Calculated properties

Mn3RuAl4 in Pmma, (100) surface | r2SCAN | surface energy: 1.77 J/m²
Gd$_3$Ni$_6$Sn$_2$ in No. 229 | r2SCAN | density: 9.23 g/cm³ | energy above competing phases: 77 meV/atom | cohesive energy: 4.64 eV/atom | states at Fermi level: 0.71 per eV per atom
Fe$_3$CoNi$_6$ in No. 11 | r2SCAN | largest atomic moment: 3.10 μB | magnetisation: 1.59 T | size of the spin polarisation at Fermi level: 57 % | lead of parallel spins over the best other order: 63 meV per magnetic atom
Sr$_7$Mn$_4$FeSb$_4$O$_{24}$ in No. 1 | HSE06 | theoretical band gap: 1.80 eV
SnO in No. 31 | r²SCAN+rVV10 | volume: 19.0 Å³ per atom; vs measured: SnO (P4/nmm): volume 18.13 Å³/atom (296 K, diffraction)
Pb$_3$TiO$_5$ in No. 99 | HSE06 | theoretical band gap: 2.11 eV
(CH$_7$N$_4$)(C$_3$H$_2$O$_5$N$_5$) in No. 2 | r²SCAN+rVV10 | magnetic moment: 0.00 μB per atom
SnGe$_4$O$_9$ in No. 150, (10$\bar{1}$0) face | r2SCAN | surface energy: 0.73 J/m²